First-principles data

According to DFT (r2SCAN), K3ScCr2S6 (C2/m) has a cell volume per atom of 21 A^3/atom.
According to DFT (r2SCAN), CdGaSbO5 (C2/c) has a cell volume per atom of 13 A^3/atom.
According to r²SCAN+rVV10, UTe2Br2 (P-1) has a cell volume per atom of 35 A^3/atom.
At the r²SCAN+rVV10 level, FrK2Ag3Bi2 (R-3m) shows a cell volume per atom of 33 A^3/atom.
According to r²SCAN+rVV10, C6H6NO8PrS (P-1) has a cell volume per atom of 10 A^3/atom.
At the DFT (r2SCAN) level, ZnIn4Sn (P21/c) shows a cell volume per atom of 25 A^3/atom.
At the DFT (r2SCAN) level, Ni2Cu5Zn5 (C2/m) shows a cell volume per atom of 12 A^3/atom.
At the r²SCAN+U level, angelellite (Fe4O3(AsO4)2) shows a cell volume per atom of 11 A^3/atom. In experiments on it, the volume is 11.08 Å³/atom (diffraction).
At the DFT (r2SCAN) level, Y3PdSi3 (C2/m) shows a cell volume per atom of 20 A^3/atom.
According to DFT (r2SCAN), CrMn2Rh (P4/mmm) has a cell volume per atom of 14 A^3/atom.
At the r²SCAN+rVV10 level, SbTe (Imm2) shows a cell volume per atom of 34 A^3/atom.
According to DFT (r2SCAN), SnSbF5 (Cc) has a cell volume per atom of 17 A^3/atom.
According to DFT (r2SCAN), PaOsPO (P4/nmm) has a cell volume per atom of 15 A^3/atom.
According to DFT (r2SCAN), Ti4GaSiN2 (P-6m2) has a cell volume per atom of 13 A^3/atom.
According to DFT (r2SCAN), Zn2In (Fd-3m) has a cell volume per atom of 18 A^3/atom.
According to DFT (r2SCAN), CuZn4Al (Fmmm) has a cell volume per atom of 15 A^3/atom.
At the DFT (r2SCAN) level, Mg2ZrIn5 (I4/mmm) shows a cell volume per atom of 23 A^3/atom.
According to DFT (r2SCAN), La4ScMg (P4/mmm) has a cell volume per atom of 34 A^3/atom.
According to DFT (r2SCAN), CoZn7 (Fm-3m) has a cell volume per atom of 13 A^3/atom.
According to DFT (r2SCAN), Pd5Sn (C2/m) has a cell volume per atom of 16 A^3/atom.
According to r²SCAN+rVV10, CuH10C10P2O2I (C2) has a cell volume per atom of 12 A^3/atom. When CuH10C10P2O2I (C2) is measured, the volume is 12.50 Å³/atom (103 K, diffraction).
According to r²SCAN+rVV10, Sr2Sn2AsP (P4mm) has a cell volume per atom of 29 A^3/atom.
At the r²SCAN+rVV10 level, C12H10ClFN2O2 (P-1) shows a cell volume per atom of 10 A^3/atom.
At the r²SCAN+U level, Be2MnCl6 (C2/c) shows a cell volume per atom of 23 A^3/atom.
According to DFT (r2SCAN), Y4RhAu3 (P4/mmm) has a cell volume per atom of 22 A^3/atom.
According to DFT (r2SCAN), Ra2SrReO6 (R-3) has a cell volume per atom of 16 A^3/atom.
According to DFT (r2SCAN), InNb2S4 (Imm2) has a cell volume per atom of 22 A^3/atom.
At the DFT (r2SCAN) level, Sc4CS2 (Cmmm) shows a cell volume per atom of 18 A^3/atom.
According to r²SCAN+rVV10, Rb3K2AuP2 (R-3m) has a cell volume per atom of 31 A^3/atom.
According to r²SCAN+U, Co3Mn2Cr3O16 (Cm) has a cell volume per atom of 10 A^3/atom.
At the DFT (r2SCAN) level, SrPdCuAl (R3m) shows a cell volume per atom of 22 A^3/atom.
According to DFT (r2SCAN), NiPt2 (P21/c) has a cell volume per atom of 14 A^3/atom.